Simulation summary

| Formula | Symmetry | System | experimental value | Functional | Remark | Result |
|---|---|---|---|---|---|---|
| PbMgSeTe | P3m1 | - | - | PBEsol | without LO-TO splitting | highest zone-center phonon 275 cm-1 |
| MgCd | Fd-3m, No. 227 | - | - | PBE | - | density of states within about 0.2 eV of the Fermi level 0.368 states/eV per atom; mean Fermi velocity 13.22 10⁵ m/s |
| Pb3Ti2SnO9 | Pm, No. 6 | +2% biaxial strain in the (001) plane | - | LDA | - | calculated smallest direct gap 2.136 eV |
| Cd2ZnS2Se | Imm2 | -2.4% biaxial strain in the (010) plane, other dimensions held | - | PBE | doubtful | static dielectric constant 10.0 |
| D022 VPt3 | I4/mmm, No. 139 | -3% uniaxial strain along [110] | unstrained VPt3 (I4/mmm): saturation moment per atom = 0.025 μB (4.2 K, high-field magnetization to 150 kOe) | PBEsol | - | magnetic moment 0.13 μB/atom |
| ilmenite LiNbO3 | - | - | LiNbO3 (R3c): smallest direct gap = 4.0 eV (single crystal, 298 K, direct transition) | GW (G₀W₀@PBE) | - | calculated smallest direct gap 5.719 eV |
| Al4Sb3As | P-43m, No. 215 | - | - | PBE+D3(BJ) | - | calculated band gap 0.78 eV |
| Ca3SnSe4 | Pmmm, No. 47 | - | - | PBEsol | without LO-TO splitting | highest zone-center phonon 217 cm-1 |
| TaNbSe5 | Cm, No. 8 | -3% uniaxial strain along [001] | - | PBE | - | energy relative to the unstrained cell 2.729 meV/atom; uniaxial stress, positive in tension -0.726 GPa |
| zincblende GaAs | - | - | volume = 22.59 Å³/atom (diffraction) | r2SCAN+D3(BJ) | - | volume 22.6 Å³/atom |
| CuAu-ordered Ga2AsP | - | - | - | PW91 | - | volume 22.2 Å³/atom |
| RbLiO | P63/mmc, No. 194 | - | - | optB88-vdW | without LO-TO splitting | highest zone-center phonon 527 cm-1 |
| IrIn3 | P42/mnm, No. 136 | - | - | SevenNet-0 (machine-learned potential) | - | volume 23.1 Å³/atom |
| orthorhombic tridymite (SiO2) | C2221, No. 20 | +3% uniaxial strain along [010], other dimensions held | SiO2 (amorphous): electron mass = 0.5 m_e (film, tunnelling effective mass, thermally grown thin oxide, Fowler-Nordheim tunnelling) | GLLB-SC | - | electron effective mass 0.60 m_e |
| GeSiO4 | Cmmm, No. 65 | +2.4% biaxial strain in the (001) plane | - | vdW-DF2 | - | energy relative to the unstrained cell 9.363 meV/atom; mean in-plane stress, positive in tension 6.236 GPa |
| ZrIr3Si3Ge | Pm | - | - | PBEsol | - | density 11.06 g/cm³; mean distance to the nearest neighbour 2.436 Å; lattice constant a 5.576 Å; lattice constant b 3.797 Å; lattice constant c 5.970 Å; β of the conventional cell 101.7 ° |